With LDA, we obtain for monoclinic SnCl3 [C2/m] a V/N of 30.3 A^3/atom.
With SevenNet-l3i5 (machine-learned potential), we obtain for rhombohedral lutetium oxyfluoride [R-3m] a V/N of 12.4 A^3/atom.
Calculations on Cu2HgTiS4 [I-42m] with r2SCAN+rVV10 yield a V/N of 19.9 A^3/atom.
Calculations on orthorhombic Mg2PN3 [Cmc21] (+0.5% axial strain in the [001] direction) with MACE-MPA-0 (machine-learned potential) yield a V/N of 11.1 A^3/atom. When unstrained Mg2PN3 (Cmc21) is measured, the volume is 10.87 Å³/atom (diffraction).